## cubic Sr₂HfAlO₆ in #225
r2SCAN results
ν (Hill average): 0.261
polycrystalline P-wave velocity: 6.856 km/s
aggregate shear-wave velocity VS: 3.899 km/s
Debye temperature from elastic wave velocities: 559.1 K

## ZnS in P3m1, +2% biaxial strain in the (10-10) plane, other dimensions held
Stillinger-Weber (force field) results
lowest optical-branch frequency at the BZ center (negative for an imaginary mode): 24.29 cm⁻¹

## tetragonal CaSiO₂S in #99
MACE-MPA-0 (machine-learned potential) results
polycrystalline shear modulus in the Voigt-Reuss-Hill approximation: 74.65 GPa
Hill-averaged Young's modulus: 187.7 GPa
elastic tensor component C11: 224.7 GPa
elastic tensor component C12: 121.6 GPa
elastic tensor component C13: 75.23 GPa
elastic tensor component C33: 183.8 GPa

## hexagonal tantalum diselenide in #194
SCAN+rVV10 results
average volume per atom: 24.1 Å³/atom
measured: volume = 21.58 Å³/atom (diffraction)

## monoclinic BaCdH₂O₂At₂ in #8
rMGGAC results
remark: doubtful
harmonic mean of the directional hole effective masses: 1.277 m_e

## Fe3Ge in Pm-3n
SevenNet-l3i5 (machine-learned potential) results
average volume per atom: 12.5 Å³/atom
measured: Fe3Ge (P63/mmc): volume = 12.21 Å³/atom (diffraction)

## tetragonal BaTeSe₂ in #99
mBEEF results
density of states within about 0.4 eV of the Fermi energy: 0.197 states/eV per atom

## tetragonal TaNbAg in #129
r2SCAN+SOC results
density of states within about 0.2 eV of the Fermi energy: 0.620 states/eV per atom

## monoclinic Pb₃SnS₄ in #12
r2SCAN+rVV10 results
formation energy per atom: -0.67 eV/atom

## cubic Mg₄Co₃PtSb₄ in #215
LDA results
remark: doubtful: it includes the strain energy of another functional's geometry
excess enthalpy over a mechanical mixture of F4̄3m MgCoSb and F4̄3m MgPtSb: 0.421 meV per atom

## Hf2V2CN2 in Imm2
MACE-MPA-0 (machine-learned potential) results
formation energy per atom: -1.02 eV/atom

## rhombohedral Ag₂TiCl₆ in #148
r2SCAN+SOC results
remark: doubtful
effective mass of electrons: 2.03 m_e